At the GGA-PBEsol level, tetragonal Be2SeTe in #122 ((100) in-plane biaxial strain of +2.25%, no out-of-plane cell relaxation) shows an energy relative to the unstrained structure of 9.329 meV per atom and a ⟨σ_∥⟩ (tension positive) of 3.281 GPa.

At the HSE level, tetragonal Al2CuTa in #123 shows a theoretical band gap of 0.00 eV.

According to r²SCAN, rhombohedral AlGa4NAs4 in #160 has an average volume per atom of 20.4 Å³ per atom.

At the HSE level, cubic AlCuScLi in #216 (remark: without LO-TO splitting) shows a maximum zone-center phonon frequency (no LO-TO splitting) of 418 1/cm.

At the r2SCAN+D3(BJ) level, pyrophyllite dehydroxylate (Al2Si4O11) (ε_biax = +0.75% in the (001) plane) (remark: without LO-TO splitting) shows a maximum zone-center phonon frequency (no LO-TO splitting) of 1131 1/cm.

According to r²SCAN, monoclinic BiBaO3 in #12 (ε_biax = +2% in the (001) plane) (remark: without LO-TO splitting) has a maximum zone-center phonon frequency (no LO-TO splitting) of 496 1/cm. Experiment gives unstrained BiBaO3 (monoclinic distorted perovskite, C2/m) a highest zone-centre phonon of 570 cm⁻¹ (Raman scattering).

According to GGA-PBEsol, rhombohedral GaCuPdLa in #160 has a second-order elastic constant C13 of 59.10 GPa, a second-order elastic constant C33 of 105.8 GPa, a second-order elastic constant C44 of 20.21 GPa, an unscreened plasma energy averaged over polarisation directions of 4.910 eV, an intraband plasma energy for polarisation parallel to the basal plane of 5.660 eV and a Drude plasma frequency for light polarized along c of 2.871 eV.

At the r²SCAN level, RhCu7 in P4/mmm shows a ρ(300 K) of 5.8 micro-ohm cm.